Compound; Space group; System; Functional; Remark; Magnetic moment per atom [μB per atom]; observed
AlFe₆Ga₂; C2/m; -; PBEsol; -; 1.47; -
GaMnSn; I4/mmm; -; r2SCAN; -; 1.15; -
CuO₂Sr; -; slab model of the (100) surface, approximately 9 Å thick, with Co on the outermost Cu sites; r2SCAN; -; 0.27; -
Co₂Mo; -; slab model of the (001) surface, thickness ≈ 8 Å, indexed as {0001} in the underlying hexagonal cell, Al substituted for the outermost Co; PBEsol; -; 0.14; -
GaMnNi₂; I4/mmm; -; r2SCAN-L; -; 1.04; GaMnNi2 (Fm-3m): saturation moment per atom = 1.05 μB
Cu₂MnZn₆; C2/m; (010) surface plane, 3.8 Å thick film; HSE06; not the ground state; 0.47; -
MnCrIr6; P-6m2; -; r2SCAN+rVV10; -; 0.38; -
Ni₃Pt; I4/mmm; (100) surface plane, 9.0 Å thick film; r2SCAN; -; 0.73; -
FeNi₅Pd₂; I4/mmm; (100) surface plane, 9.1 Å thick film; r2SCAN; -; 0.97; -
Al₅CoPd₄; P4/mmm; -; HSE06; -; 0.15; -
Fe₅Ir; Cmmm; (100) surface plane, 6.1 Å thick film; PBEsol; -; 2.27; -
LiO₆RuScTi; P2₁; -; PBEsol; -; 0.20; -
CoPdTi₂; P4/mmm; (110) surface plane, 7.9 Å thick film; r2SCAN; doubtful; 0.08; -
BaCoLa₂O₁₂SrTe₂; R3; -; PBEsol; -; 0.16; -
LaCo2AsN; Cmcm; -; WC; -; 0.32; -
Fe₄Pd₅; I4/mmm; (100) surface plane, 8.0 Å thick film; r2SCAN; -; 1.60; -
GdCu; -; (110) film, about 12 Å thick; r2SCAN; -; 3.83; -
CuHfPd; -; slab model of the (110) surface, approximately 7 Å thick, with Mn on the outermost Cu sites; LDA; -; 0.77; -
Ag₅Cu₃Ti; Imm2; -; PBEsol; -; 0.08; -
CoNi₄; I4/m; (110) surface plane, 3.9 Å thick film; PBEsol; -; 0.95; -
CrPd2Au6; C2/m; (010) surface, 4.0 Å film; PBEsol; not the ground state; 0.47; -
MnPPt₅; P4/mmm; -; HSE06; -; 0.70; saturation moment per atom = 0.6414 μB (layered tetragonal, single crystal, in a saturating field, 2 K, magnetisation)
SmTlSe2; R-3m; (11-20) surface, 4.2 Å film; HSE06; -; 1.25; -
CuK₂O₂; -; slab model of the (110) surface, film thickness ~11 Å, plane indexed on the ordered lattice, Co replacing the outermost Cu atoms; PBEsol; -; 0.40; -
CrZn₃Zr₄; P4/mmm; (110) surface plane, 6.9 Å thick film; PBEsol; doubtful; 0.14; -
CuGeMnNiO₆; R3; -; r2SCAN; "not the ground state; doubtful"; 0.60; -
Br₆CuLiRu; R3; -; HSE06; -; 0.22; -
C₂Cr₃N₂Ni₃; Cm; -; BEEF-vdW; -; 0.21; -
Ca₂F₈Rh; C2/m; (100) surface plane, 9.0 Å thick film; PBEsol; -; 0.09; -
NiSbO2; C2221; (110) surface, 8.8 Å film; r2SCAN; -; 0.26; -
CoCu₃Ni₂Rh; P2₁/m; -; BEEF-vdW; -; 0.48; -
Fe2CoNi3; P-3m1; (10-10) surface, 4.3 Å film; r2SCAN+SOC; -; 1.70; -